First-principles data

Task: estimate the HSEsol result for Al3PAs2(11-20) surface in P3m1, #156 (slab thickness = 10.0 Å).
Answer: computed E_g (direct) 1.685 eV

Task: estimate the DFT (PBEsol) result for MoSnSi in P3212, #153.
Answer: lattice parameter a 4.905 Å and cell parameter along the c axis 7.003 Å

Task: estimate the DFT (LDA) result for the (11-20) surface of Al2PAs in R3m (7.9 Å film).
Answer: electron affinity (EA) 4.40 eV

Task: estimate the DFT (PBE) result for a (111) slab of PtNi3 (~8 Å thick, outermost Pt replaced by Fe).
Answer: work function 5.01 eV

Task: estimate the r2SCAN+rVV10 result for a Cu_Ni center (site 6 of 6) in PtNi3Ge2Si2 in Pm, #6 (Cu doping level: 16.7%).
Answer: density of states within about 0.4 eV of the Fermi energy 0.310 states/eV per atom

Task: estimate the DFT (LDA) result for GaAlO3(10-11) surface in R-3, #148 (slab thickness = 12.2 Å).
Answer: electron affinity (EA) 4.94 eV

Q: What does DFT (r2SCAN) give for YInSi2O7 in C2, #5?
A: The electron effective mass is 0.47 mₑ.

Task: estimate the DFT (PBE) result for Ti3Ta3Al2C4 in P3m1, #156.
Answer: density of states within about 0.4 eV of the Fermi energy 0.318 states/eV per atom

Task: estimate the DFT (PBE) result for FeB-type TiSi in Pnma, #62.
Answer: lattice parameter a 6.535 Å, length of lattice vector b 3.648 Å and cell parameter along the c axis 5.007 Å
When TiSi (Pnma) is measured, a = 6.55, b = 3.64, c = 4.99 Å (published cell of synthetic TiSi, on the paper's own axes).

Task: estimate the PET-OMat-S (machine-learned potential) result for a neutral v_P center in cubic AlP (phosphorus-rich, 54 atoms/cell).
Answer: formation energy E_f 3.84 eV

Q: What does r2SCAN+D3(BJ)-ATM give for a neutral v_Si center (4-fold site) in Si2GeN4 in Imma, #74 (28-atom cell, chemical potentials of the pure elements)?
A: The formation energy E_f is 10.27 eV.

Q: What does DFT (PBEsol) give for Ti2SiGe(100) surface in C2/m, #12 (slab thickness = 11.1 Å) (remark: doubtful: it includes the strain energy of another functional's geometry)?
A: The surface energy per unit area is 1.25 J/m^2.